According to PW91, TiSiC2 in P63mc (under uniaxial strain of -4.5% in the [1-100] direction) has a theoretical smallest direct gap of 0.783 eV.
Experiment gives unstrained SrTiO3 (Pm-3m) a smallest direct gap of 3.85 eV (spectroscopic ellipsometry at room temperature). According to r2SCAN0, tausonite (strontium titanate) (under uniaxial strain of +1.5% in the [001] direction) has a theoretical smallest direct gap of 4.591 eV.
According to PBEsol+D3, GaAlN2 in P3m1 (under uniaxial strain of +1% in the [1-100] direction) has a theoretical smallest direct gap of 2.572 eV.
Measurements on unstrained RbCl (NaCl structure, Fm-3m) find a band gap of 8.5 eV. According to GW (G0W0 from PBE), B1 rubidium chloride (+3% equibiaxial strain in (001), other strain components zero) has a theoretical smallest direct gap of 7.583 eV.
At the HSE06@PBE level, GeSiO4 in Cmmm (+1% biaxial strain in the (001) plane) shows a theoretical smallest direct gap of 4.911 eV.
According to DFT-PBEsol, phenacite-type germanium nitride (+2% (0001) biaxial strain) has a theoretical smallest direct gap of 1.331 eV.
According to r2SCAN+D3(BJ), MgSn5O6 in P4mm has a theoretical smallest direct gap of 1.650 eV.
When BaSnO3 (Pm-3m) is measured, the smallest direct gap is 3.5 eV (cubic perovskite, approximate). At the MS2 level, cubic BaSnO3 in Pm-3m shows a theoretical smallest direct gap of 1.631 eV.
As measured, Ga2AlN3 (alloy, P63mc) has a band gap of 4.09 eV (film, photoluminescence peak). At the HSE06@PBE level, Ga2AlN3 in Cmc21 (-2.4% equibiaxial strain in (001), other strain components zero) shows a theoretical smallest direct gap of 4.276 eV.
According to SCAN, a free-standing 2D crystal of tungsten ditelluride (WTe2) has a theoretical smallest direct gap of 1.191 eV.
In experiments on BP (F-43m), the smallest direct gap is 4.25 eV (film, photo- and electroreflectance). At the GW (G0W0 from PBE) level, zincblende boron phosphide in F-43m (under uniaxial strain of -1.5% in the [111] direction) shows a theoretical smallest direct gap of 4.147 eV.
According to DFT (r2SCAN), Zn2SSe in Pmn21 (+1.6% (010) biaxial strain) has a theoretical smallest direct gap of 2.091 eV.
At the DFT-PBEsol level, a free-standing 2D crystal of HfZrS2Se2 shows a theoretical smallest direct gap of 0.677 eV.
According to GLLB-SC, Hg2ClI in I4mm (+3% uniaxial deformation along [110], cell otherwise fixed) has a theoretical smallest direct gap of 3.474 eV.
As measured, unstrained WMoSe4 (alloy, P63/mmc) has a smallest direct gap of 1.6 eV (80 K, reflectance). At the DFT (LDA) level, WMoSe4 in P-6m2 (+2.4% (0001) biaxial strain) shows a theoretical smallest direct gap of 1.154 eV.
At the hybrid DFT (HSE06) level, a free-standing 2D crystal of platinum diselenide (PtSe2) (in-plane uniaxial ε = +2.4%, ⊥ shortest lattice translation, other dimensions kept constant) shows a theoretical smallest direct gap of 2.016 eV.
According to HSE06@PBE, WMo3S8 in Pmm2 (-1% (010) biaxial strain) has a theoretical smallest direct gap of 1.859 eV.
At the DFT (LDA) level, Pb2BiNbO6 in Pmm2 shows a theoretical smallest direct gap of 1.570 eV.
At the mBJ level, PZT 50/50 (Pb2ZrTiO6) in P4/mmm shows a theoretical smallest direct gap of 2.312 eV.
At the hybrid DFT (HSE06) level, SiGe in Cm (+3% biaxial strain in the (001) plane) shows a theoretical smallest direct gap of 0.878 eV.
At the DFT-PBEsol level, Si5Ge3 in P-43m (1.5 GPa) shows a theoretical smallest direct gap of 0.347 eV.
Experimentally, HfO2 (phase not stated) has a smallest direct gap of 5.9 eV. At the GW (G0W0 from PBE) level, cubic HfO2 in Fm-3m shows a theoretical smallest direct gap of 5.174 eV.
At the DFT-PBEsol level, TaSbO5 in Amm2 shows a theoretical smallest direct gap of 1.913 eV.
At the HSE06@PBE level, HfSiC2 in P63mc shows a theoretical smallest direct gap of 1.895 eV.